Sn4S7O (R3m) was studied in DFT-HSE06, where its atomic volume equals 22.3 Å^3/atom.
tetragonal germanium(II) telluride (P4/m) was studied in AM05, where its atomic volume equals 32.2 Å^3/atom. Experimentally, GeTe (Fm-3m) has a volume of 27.27 Å³/atom (diffraction).
monoclinic Cd2Zn2Mg4TeSSe6 (Cm) was studied in DFT-r2SCAN, where its atomic volume equals 26.3 Å^3/atom.
tetragonal Ga4Mo2Zr (I4/mmm) was studied in r²SCAN-L, where its atomic volume equals 16.2 Å^3/atom.
Within DFT-PBEsol, hexagonal NiHfP (P63/mmc) is found to have an atomic volume of 14.1 Å^3/atom.
Within r²SCAN+rVV10, tetragonal WNbO4 (I41md) is found to have an atomic volume of 11.4 Å^3/atom.
Within DFT-PBEsol, orthorhombic In2AgSbTe2 (Cmc21) is found to have an atomic volume of 33.9 Å^3/atom.
tetragonal Ga4NPAs2 (I-42m) was studied in AM05, where its atomic volume equals 19.0 Å^3/atom.
Within rev-vdW-DF2, 1T-chromium ditelluride (P-3m1) is found to have an atomic volume of 25.2 Å^3/atom.
Within MACE-MPA-0+D3(BJ) (machine-learned potential), orthorhombic copper metagermanate (remark: not the ground state) is found to have an atomic volume of 12.0 Å^3/atom. Measurements on it find a volume of 11.95 Å³/atom (diffraction).
monoclinic Hg2Cs2Br2I3Cl (Pm) was studied in DFT-PBEsol, where its atomic volume equals 43.2 Å^3/atom.
cubic TiZrSr2O6 (Fm-3m) was studied in DFT-PBEsol, where its atomic volume equals 12.9 Å^3/atom.
Within DFT-HSE06, pyrite-type GeN2 (Pa-3) is found to have an atomic volume of 8.4 Å^3/atom.
Within r²SCAN+rVV10, orthorhombic LaPSe (Pnma) is found to have an atomic volume of 24.1 Å^3/atom.
Within DFT-PBEsol, cubic BeMgC (F-43m) is found to have an atomic volume of 9.9 Å^3/atom.
Within rVV10, monoclinic Mo4NbSSe9 (Cm) is found to have an atomic volume of 21.1 Å^3/atom.